DFT results

When CuMgO2 (space group Cmme, no. 67) is calculated with r2SCAN+rVV10, the shear modulus G is 92 GPa and the E-modulus is 233 GPa.

We ran PBEsol on B2 NiGa and found that its ΔH$_f$ is -0.41 eV per atom. Experimentally, NiGa (Pm-3m) has a formation enthalpy of -89.7 kJ/mol (give or take 0.02, by high-temperature direct synthesis calorimetry).

We ran a fit to the RPA's screening (on r2SCAN's bands) on chalcopyrite CuGaTe$_2$ and found that its inverse range of the dielectric screening is 1.18 Å⁻¹.

We ran HSE06 on Zn$_2$Ti$_3$O$_8$ (space group P6$_3$mc, #186) and found that its calculated energy band gap is 4.12 eV.

We ran HSE06 on HgIn4P4S (space group R3m) and found that its magnetic moment per atom is 0.00 μB per atom.

We ran r²SCAN on a (1 0 0)-oriented Cu surface and found that its specific surface energy is 1.76 J m⁻². When it is measured, the surface energy is 1.7 J/m² (single crystal, (100) face, 300 K).

We ran HSE06 on Bi$_2$WO$_6$ (space group Aea2, #41) and found that its mean atomic volume is 14.1 Å^3/atom. In the lab, Bi2WO6 (Pca21) shows a volume of 13.55 Å³/atom (diffraction).

When Ti$_3$Se$_4$ (space group P6$_3$/m, #176) is calculated with r²SCAN, the bulk elastic modulus is 56 GPa.

When ScInSe$_3$ (space group Fddd, #70) is calculated with HSE06, the calculated minimum vertical gap between the valence and conduction bands is 1.68 eV and the calculated energy gap including spin-orbit interaction is 1.37 eV.

When a (0 1 0)-oriented Ag$_2$ZnIn$_2$S$_5$ surface (space group Cm, #8) is calculated with r²SCAN, the r2SCAN energy change on adsorption of H$_2$ without dissociation is -0.08 eV.

We ran r2SCAN+rVV10 on a (1 1 3)-oriented Ti$_2$AlSi$_3$ surface (space group Amm2, #38) and found that its specific surface energy is 1.93 J m⁻².

We ran HSE06 on Sr2GdOsO6 (space group C2/m) and found that its calculated energy band gap is 2.16 eV.